Re$_{12}$Os$_{17}$ in I$\bar{4}$3m was studied in r2SCAN, where its magnetic moment per atom equals 0.00 μ_B/atom.
Experimentally, PbHfO3 (perovskite, Pbam) has a band gap of 3.4 eV (optical measurement). Within HSE06, cubic PbHfO$_{3}$ in Pm$\bar{3}$m is found to have a computed lowest direct bandgap of 3.50 eV.